In experiments on Pb2BO3Br (P321), the band gap is 3.33 eV (UV absorption edge). With TPSS, we obtain for Pb₂BO₃Br (space group P321) a computed smallest valence-to-conduction band gap at the same k-point of 3.630 eV. Calculations on CdGaAlSSe3 (space group P1) with AM05 yield a computed smallest valence-to-conduction band gap at the same k-point of 1.948 eV. Calculations on phase III potassium nitrate (+1% isotropic strain within the (101̄0) plane) with GW (G0W0@PBEsol) yield a computed smallest valence-to-conduction band gap at the same k-point of 7.072 eV. Experimentally, unstrained SnSe2 (P-3m1) has a smallest direct gap of 1.62 eV (optical measurement). With r2SCAN+D3(BJ)-ATM, we obtain for 1T-SnSe2 (space group P-3m1) (+2.25% uniaxial strain along [1-100]) a computed smallest valence-to-conduction band gap at the same k-point of 1.344 eV. Calculations on InGa₅As₃Sb₃ (space group P3m1) (+1.6% isotropic strain within the (0001) plane) with r2SCAN50 yield a computed smallest valence-to-conduction band gap at the same k-point of 2.264 eV, a strain energy of 6.771 meV per atom and a mean in-plane stress σ_∥ (positive = tensile) of 2.537 GPa. Calculations on InGa₂Al₃Sb₆ (space group P3m1) with r2SCAN50 yield a computed smallest valence-to-conduction band gap at the same k-point of 2.826 eV. With HLE17, we obtain for Rb2MgGeTe4 (space group I-42m) a computed smallest valence-to-conduction band gap at the same k-point of 1.315 eV. As measured, unstrained AgGaS2 (I-42d) has a band gap of 2.56 eV. Calculations on chalcopyrite silver gallium sulfide (-3% isotropic strain within the (110) plane) with DD-r2SCANH yield a computed smallest valence-to-conduction band gap at the same k-point of 2.701 eV. With LDA, we obtain for ZrSi2C3 (space group Pmm2) (remark: doubtful: the gap is so narrow that the bands may be crossed or inverted) a computed smallest valence-to-conduction band gap at the same k-point of 0.494 eV. In experiments on Ga3AlN4 (alloy, P63mc), the band gap is 3.95 eV (film, 106 nm, 300 K, spectroscopic ellipsometry). Calculations on Ga3AlN4 (space group I-42m) (-1.2% biaxial strain in the (001) plane) with DD-RSH-CAM yield a computed smallest valence-to-conduction band gap at the same k-point of 4.157 eV. Calculations on Cs₂RbSbF₆ (space group Fm3̄m) with HSE12s+SOC yield a computed smallest valence-to-conduction band gap at the same k-point of 5.249 eV. Calculations on KLiZnTe₂ (space group P3m1) with CAM-B3LYP yield a computed smallest valence-to-conduction band gap at the same k-point of 4.154 eV. With HSE06, we obtain for LaSc₂InN₄ (space group Pmmm) a computed smallest valence-to-conduction band gap at the same k-point of 1.335 eV. With r2SCAN+D4, we obtain for RbO₂Cl (space group Cmcm) (+3.6% shear deformation between [001] and [100]) a computed smallest valence-to-conduction band gap at the same k-point of 3.432 eV. Calculations on InPS₃Se (space group P1) (-1.5% [001] uniaxial strain) with HISS yield a computed smallest valence-to-conduction band gap at the same k-point of 3.753 eV. Calculations on K₃H₂F (space group I4/mmm) with HSE06 yield a computed smallest valence-to-conduction band gap at the same k-point of 5.149 eV, a harmonic mean of the directional hole effective masses of 1.467 m_e, a Voigt–Reuss–Hill shear modulus of 13.05 GPa, a Hill Young's modulus E_H of 31.72 GPa, a C11 of 35.53 GPa and a C12 of 11.77 GPa. With AM05, we obtain for CaAl2O4 (space group P21/m) (+1.6% biaxial strain in the (001) plane, other dimensions held) a computed smallest valence-to-conduction band gap at the same k-point of 5.129 eV. Calculations on BaAgP (space group I4₁md) with HISS+SOC yield a computed smallest valence-to-conduction band gap at the same k-point of 1.120 eV. Calculations on 2H-tungsten ditelluride (+0.8% isotropic strain within the (0001) plane) with CAM-B3LYP yield a computed smallest valence-to-conduction band gap at the same k-point of 3.705 eV. With PBE0, we obtain for Ca₃Mg₂Cu₂As₄ (space group P3̄m1) (with the lattice vectors of Sr₃Mg₂Cu₂As₄) a computed smallest valence-to-conduction band gap at the same k-point of 1.580 eV. With HSE06, we obtain for CsAgTe (space group P6̄m2) a computed smallest valence-to-conduction band gap at the same k-point of 1.415 eV and a harmonic mean of the directional hole effective masses of 0.288 m_e. Calculations on AuInS₂ (space group R3̄m) ([0001] axis strained by +2%, remaining dimensions unchanged) with ωB97X yield a computed smallest valence-to-conduction band gap at the same k-point of 6.258 eV. As measured, unstrained PbWO4 (scheelite, I41/a) has a band gap of 3.9 eV. Calculations on PbWO₄ (lead tungstate) (space group I4₁/a) (with the lattice vectors of CaWO₄) with HSE06 yield a computed smallest valence-to-conduction band gap at the same k-point of 3.865 eV. Calculations on Mg₃TaN₃ (space group Cmcm) (+2% (100) biaxial strain, out-of-plane dimension fixed) with optB88-vdW yield a computed smallest valence-to-conduction band gap at the same k-point of 0.154 eV.